Computed values

| compound | space group | experiment | functional | mean atomic volume [Å3/atom] |
|---|---|---|---|---|
| ordered In2Al2.5Ga0.5As4Bi | C2 | - | r²SCAN | 26.7 |
| ScPdAg | I4mm | - | GGA-PBEsol | 17.2 |
| Sc8Te7Se5 | Pm | - | GGA-PBEsol | 23.3 |
| Ca2ScTaO6 | Fm-3m | - | GGA-PBEsol | 12.7 |
| PtNi4Cu4 | I4/mmm | - | MACE-MPA-0 (machine-learned potential) | 12.0 |
| thallium(I) oxide (Tl2O) | R-3m | volume 22.51 Å³/atom (diffraction) | rev-vdW-DF2 | 23.3 |
| CaB2C2 | I4/mcm | - | GGA-PBEsol | 10.4 |
| Nb3C2 | C2/m | - | GGA-PBEsol | 12.7 |
| ordered Hf0.5Ti1.5Mn | P4/mmm | - | PET-OMat-S (machine-learned potential) | 15.4 |
| Ba4Rh2AgAuN2 | I4/mmm | - | r²SCAN | 25.1 |
| NbRu5Al4 | P4/mmm | - | GGA-PBEsol | 13.7 |
| Zr2S | Cmcm | - | r²SCAN | 20.4 |